formula	space group	case	theory	remark	result	lab value
BiSb5Te8	Immm, orthorhombic	-	r²SCAN	doubtful: the k-mesh, or the interpolation on it, may be too coarse	length of lattice vector a 8.769 Å; lattice parameter b 8.865 Å; lattice parameter c 12.26 Å	-
In5Ru4La9	I4/mmm, tetragonal	-	r²SCAN	-	length of lattice vector a 10.89 Å; lattice parameter c 8.365 Å	-
RuFeAl2	Fm-3m	Ge substituting for Al, 1 in 16	r²SCAN	doubtful: the cells may differ in a second way, such as a distortion that only some of them made, so their differences needn't come from the stated change	length of lattice vector a 5.893 Å; avg. dopant–NN distance (8 neighbors) 2.494 Å; relative variation of the volume per atom 1.140 %	-
B2 CoGa	Pm-3m	-	GGA-PBEsol	-	length of lattice vector a 2.840 Å	a = 2.883 Å (diffraction)
SrTeO3	P21/c, monoclinic	-	HSE	-	length of lattice vector a 6.839 Å; lattice parameter b 7.246 Å; lattice parameter c 8.701 Å	a = 6.776, b = 7.219, c = 8.677 Å (293 K, powder X-ray diffraction, on the paper's own axes)
SnAg2Te3	Fdd2, orthorhombic	-	r²SCAN	-	length of lattice vector a 9.169 Å; lattice parameter b 27.52 Å; lattice parameter c 12.78 Å	-
Al4InAs3Sb2	Imm2, orthorhombic	-	HSE	-	length of lattice vector a 4.214 Å; lattice parameter b 4.215 Å; lattice parameter c 29.75 Å; ρ 4.343 g/cc; mean distance to the closest neighbouring atom 2.553 Å; minimum atomic pair distance r_min 2.490 Å	-
Fe2UCSi	Cmcm, orthorhombic	-	GGA-PBEsol	-	length of lattice vector a 3.667 Å; lattice parameter b 10.59 Å; lattice parameter c 6.433 Å; ρ 10.37 g/cc; mean distance to the closest neighbouring atom 2.028 Å; minimum atomic pair distance r_min 1.770 Å	-
NpN	Fm-3m, cubic	Ti_Np defect, 1 out of 16	GGA-PBEsol	-	length of lattice vector a 4.758 Å; avg. dopant–NN distance (6 neighbors) 2.245 Å; relative variation of the volume per atom -2.243 %	-
Zr7C3N4	Cm	As substituting for N (site 2 of 4), 1 in 12	r²SCAN	-	length of lattice vector a 5.743 Å; lattice parameter b 3.316 Å; lattice parameter c 19.07 Å; avg. dopant–NN distance (6 neighbors) 2.557 Å; relative variation of the volume per atom 3.157 %	-
Si6CGe5	C222, orthorhombic	-	r²SCAN	-	length of lattice vector a 5.349 Å; lattice parameter b 15.94 Å; lattice parameter c 5.350 Å	-
Hf2TaS4Se2	Cm, monoclinic	-	r²SCAN+D3(BJ)	-	length of lattice vector a 18.21 Å; lattice parameter b 3.487 Å; lattice parameter c 6.607 Å; ρ 6.855 g/cc; mean distance to the closest neighbouring atom 2.530 Å; conventional unit-cell parameter β 107.9 °	-
Nb2TiZr2N5	I4mm, tetragonal	C_N defect (next to 2 Nb and 4 Zr), 1 out of 25	r²SCAN	-	length of lattice vector a 3.154 Å; lattice parameter c 22.34 Å; avg. dopant–NN distance (6 neighbors) 2.210 Å; relative variation of the volume per atom 0.348 %	-
PbHfSr2O6	P21/c, monoclinic	F_O defect (site 2 of 3), 1 out of 24	r²SCAN	-	length of lattice vector a 5.838 Å; lattice parameter b 5.941 Å; lattice parameter c 10.13 Å; avg. dopant–NN distance (2 neighbors) 2.297 Å; relative variation of the volume per atom 1.725 %	-
SnPb2MgSe4	P-1, triclinic	Br_Se defect (next to 1 Mg, 3 Pb and 2 Sn), 1 out of 16	r²SCAN	-	length of lattice vector a 4.164 Å; lattice parameter b 7.492 Å; lattice parameter c 7.390 Å; avg. dopant–NN distance (6 neighbors) 3.193 Å; relative variation of the volume per atom 1.159 %	-
InS	Pnnm, orthorhombic	Sb_S defect, 1 out of 16	r²SCAN	-	length of lattice vector a 4.927 Å; lattice parameter b 10.55 Å; lattice parameter c 3.996 Å; avg. dopant–NN distance (3 neighbors) 2.803 Å; relative variation of the volume per atom 4.525 %	-
kesterite ZnCu2GeS4	-	Pd_Ge defect, 1 out of 4	r²SCAN	-	length of lattice vector a 5.341 Å; lattice parameter c 10.40 Å; avg. dopant–NN distance (4 neighbors) 2.326 Å; relative variation of the volume per atom 0.079 %	-
Ru2Ni3PtAl6	P4/mmm	Ge substituting for Al (site 1 of 3), 4.17% Ge	r²SCAN	-	length of lattice vector a 3.012 Å; lattice parameter c 16.93 Å; avg. dopant–NN distance (14 neighbors) 2.740 Å; relative variation of the volume per atom 0.302 %	-
Ni2Pt3Y	P6/mmm, hexagonal	Co_Ni defect, 1 out of 12	r²SCAN	-	length of lattice vector a 5.282 Å; lattice parameter c 4.038 Å; avg. dopant–NN distance (6 neighbors) 2.549 Å; relative variation of the volume per atom 0.412 %	-
AlGa3InP5	Imm2, orthorhombic	-	HSE	-	length of lattice vector a 3.923 Å; lattice parameter b 3.924 Å; lattice parameter c 27.83 Å	-
FeCo2Ga	Fm-3m	Rh substituting for Fe, 1 in 8	GGA-PBEsol	-	length of lattice vector a 5.652 Å; avg. dopant–NN distance (8 neighbors) 2.496 Å; relative variation of the volume per atom 0.820 %	-
Cu4Sr2GeP3	P-4m2, tetragonal	-	r²SCAN	-	length of lattice vector a 4.136 Å; lattice parameter c 9.986 Å	-
La5GaTe8	I-4	Y substituting for La (site 2 of 2), 1 in 10	r²SCAN	-	length of lattice vector a 9.694 Å; lattice parameter c 9.695 Å; avg. dopant–NN distance (8 neighbors) 3.301 Å; relative variation of the volume per atom -0.868 %	-
Ag3RbS2	C2/m, monoclinic	I_S defect (site 2 of 2), 1 out of 12	GGA-PBEsol	-	length of lattice vector a 15.92 Å; lattice parameter b 4.215 Å; lattice parameter c 8.800 Å; avg. dopant–NN distance (4 neighbors) 3.025 Å; relative variation of the volume per atom 2.594 %	-
FeMnGe	Cmcm, orthorhombic	-	GGA-PBEsol	-	length of lattice vector a 4.042 Å; lattice parameter b 6.999 Å; lattice parameter c 4.951 Å; ρ 8.698 g/cc; mean distance to the closest neighbouring atom 2.381 Å; average distance from Fe to its 11 nearest neighbors 2.527 Å	-
Zr3InB	Pm-3m	C substituting for B, 25% C	r²SCAN	-	length of lattice vector a 4.634 Å; avg. dopant–NN distance (6 neighbors) 2.292 Å; relative variation of the volume per atom -1.469 %	-
TiNb3C3	R3m	-	r²SCAN	-	length of lattice vector a 3.115 Å; lattice parameter c 30.68 Å	-
HfSSe	-	2D sheet	r²SCAN	-	length of lattice vector a 3.704 Å; lattice parameter b 6.406 Å; mean distance to the closest neighbouring atom 2.578 Å; z_max − z_min of the atomic positions 3.163 Å; average distance from Se to its 3 nearest neighbors 2.675 Å	-
Au2RhSc	I4/mmm, tetragonal	Hf_Sc defect, 1 out of 9	r²SCAN	-	length of lattice vector a 3.915 Å; lattice parameter c 8.682 Å; avg. dopant–NN distance (12 neighbors) 2.863 Å; relative variation of the volume per atom -0.014 %	-
Co2Pt2SiGe	P4mm, tetragonal	-	r²SCAN	-	length of lattice vector a 3.592 Å; lattice parameter c 6.124 Å	-
Ba2SrNBi	P2/m, monoclinic	S_Bi defect, 1 out of 6	GGA-PBEsol	-	length of lattice vector a 5.142 Å; lattice parameter b 5.624 Å; lattice parameter c 5.332 Å; relative variation of the volume per atom -0.965 %	-
CoCdC2O6	R-3, rhombohedral	N_O defect, 1 out of 24	r²SCAN	-	length of lattice vector a 4.786 Å; lattice parameter c 15.57 Å; mean distance between the dopant and the closest atom 1.329 Å; relative variation of the volume per atom -0.175 %	-